Simulation summary

| Crystal | Symmetry | Method | Remark | Electronic thermal conductivity by Wiedemann Franz at 300 K [W/(m K)] | Bulk over shear modulus | Longitudinal sound speed [km/s] | Transverse sound speed [km/s] | Mean sound speed [km/s] | Debye temperature [K] | Minimum lattice thermal conductivity [W/(m K)] | experimental value |
|---|---|---|---|---|---|---|---|---|---|---|---|
| BaNiCu2 | R3m, No. 160 | r²SCAN | metallic, and in good metals electrons carry most of the heat | 58 | 2.73 | 3.81 | 1.89 | 2.12 | 231 | 0.56 | - |
| HoMgIn | P-62m, No. 189 | r²SCAN | metallic, and in good metals electrons carry most of the heat | 22 | 1.32 | 4.22 | 2.59 | 2.86 | 292 | 0.61 | - |
| CaMgPd | Pnma, No. 62 | r²SCAN | metallic, and in good metals electrons carry most of the heat | 75 | 2.37 | 4.50 | 2.34 | 2.61 | 276 | 0.64 | - |
| TmCuAl | P-62m, No. 189 | r²SCAN | metallic, and in good metals electrons carry most of the heat | 27 | 2.00 | 4.47 | 2.45 | 2.73 | 309 | 0.75 | - |
| YAg4Al2 | I4/mmm, No. 139 | r²SCAN | metallic, and in good metals electrons carry most of the heat | 38 | 2.78 | 4.50 | 2.22 | 2.49 | 282 | 0.72 | - |
| Ta2W3Mo2 | R-3m, No. 166 | r²SCAN | metallic, and in good metals electrons carry most of the heat | 130 | 2.29 | 5.19 | 2.73 | 3.05 | 358 | 0.92 | - |
| TiNbMo4 | Cmmm, No. 65 | r²SCAN | metallic, and in good metals electrons carry most of the heat | 110 | 2.23 | 6.26 | 3.32 | 3.71 | 438 | 1.1 | - |
| ordered Ta0.6Nb0.4 | I4/mmm, No. 139 | r²SCAN | metallic, and in good metals electrons carry most of the heat | 41 | 3.68 | 4.42 | 1.97 | 2.23 | 253 | 0.68 | - |
| La2YO3 | P-3m1, No. 164 | r²SCAN | metallic, and in good metals electrons carry most of the heat | 15 | 1.88 | 5.66 | 3.16 | 3.51 | 415 | 1.1 | - |
| ThCr2Si2-type BaRu2As2 | I4/mmm, No. 139 | r²SCAN | metallic, and in good metals electrons carry most of the heat | 26 | 2.04 | 4.31 | 2.35 | 2.62 | 281 | 0.65 | Debye temperature 271 K (ThCr2Si2-type tetragonal, ceramic, calorimetric, low-temperature heat capacity) |
| Li2Ca | Fd-3m, No. 227 | r²SCAN | metallic, and in good metals electrons carry most of the heat | 95 | 4.09 | 4.46 | 1.91 | 2.16 | 211 | 0.49 | - |
| tetratin triphosphide (Sn4P3) | R-3m, No. 166 | r²SCAN | metallic, and in good metals electrons carry most of the heat | 34 | 1.33 | 4.34 | 2.66 | 2.94 | 306 | 0.66 | - |